filled skutterudite CaFe₄Sb₁₂ by PBE0 (remark: in its own antiferromagnetic order) => magnetic moment 0.00 μB/atom
Ti₂Ga (P6₃/mmc, hexagonal) by rev-vdW-DF2 => magnetic moment 0.00 μB/atom
CuFeSe₂ (P4̄2m, tetragonal) by BLYP (remark: in its own antiferromagnetic order) => magnetic moment 0.00 μB/atom
YCrO4 (I41/amd) by rev-vdW-DF2 => magnetic moment 0.17 μB/atom
Fe₃P (I4̄, tetragonal) by optB88-vdW => magnetic moment 1.40 μB/atom [experiment: saturation moment per atom = 1.44 μB (saturation, extrapolated)]
EuO (Fm-3m) by HSE06 => magnetic moment 3.50 μB/atom [experiment: saturation moment per atom = 3.4 μB (rock-salt)]
alpha-MnMoO₄ by SCAN (remark: in its own antiferromagnetic order) => magnetic moment 0.00 μB/atom
CaCu5-type LaNi5 (P6/mmm) by revPBE => magnetic moment 0.25 μB/atom
Mn₅Si₃O₁₂ garnet by rev-vdW-DF2 => magnetic moment 0.15 μB/atom
AuCu3-type TmPt₃ by HSE06+D3 (remark: 4f moments left out) => magnetic moment 0.06 μB/atom
marcasite FeTe₂ (Pnnm, orthorhombic) by r2SCAN => magnetic moment 0.00 μB/atom
B2 LuPd by BEEF-vdW => magnetic moment 0.00 μB/atom
FeSiO₃ (Pbca, orthorhombic) by revPBE+D3 (remark: D3 may have made this false; it relaxed far from the starting structure; in its own antiferromagnetic order) => magnetic moment 0.00 μB/atom
B2 ZrRu (Pm-3m) by r2SCAN => magnetic moment 0.00 μB/atom
BaTm₂CuO₅ (Pnma, orthorhombic) by r2SCAN (remark: in its own antiferromagnetic order; 4f moments left out) => magnetic moment 0.00 μB/atom
1T-CrTe2 (P-3m1) by BEEF-vdW => magnetic moment 0.83 μB/atom [experiment: saturation moment per atom = 0.5667 μB]
rock-salt EuSe by AM05 => magnetic moment 3.48 μB/atom [experiment: saturation moment per atom = 3.35 μB (NaCl type, 0 K, ferromagnetic state in applied field)]
B2 TiNi by PBE => magnetic moment 0.00 μB/atom
pyrite-type MnSe2 (Pa-3) by revPBE+D3 (remark: D3 may have made this false; in its own antiferromagnetic order) => magnetic moment 0.00 μB/atom [experiment: MnSe2 (P-3m1): saturation moment per atom = 1.3 μB (monolayer, film, approximate, MBE-grown on GaSe-seeded GaAs)]
Fe₂BP₃O₁₂ (P6₃/m, hexagonal) by LDA (remark: in its own antiferromagnetic order) => magnetic moment 0.00 μB/atom
CrCl2 (Pnnm) by rev-vdW-DF2 (remark: in its own antiferromagnetic order) => magnetic moment 0.00 μB/atom
tetragonal CsO2 (I4/mmm) by AM05 => magnetic moment 0.33 μB/atom
Ni2SiO4 (Fd-3m) by r2SCANh (remark: in its own antiferromagnetic order) => magnetic moment 0.00 μB/atom
chalcopyrite MnGeAs₂ by r2SCAN+D4 (remark: in its own antiferromagnetic order) => magnetic moment 0.00 μB/atom